Computed values

SevenNet-0 (machine-learned potential) predicts that CrTi2N3 in Immm (+0.8% equibiaxial strain in (001)) has a cell volume per atom of 9.4 A^3/atom.

DFT (PBE) predicts that stishovite (silica) has a cell volume per atom of 8.1 A^3/atom. When it is measured, the volume is 7.76 Å³/atom (diffraction).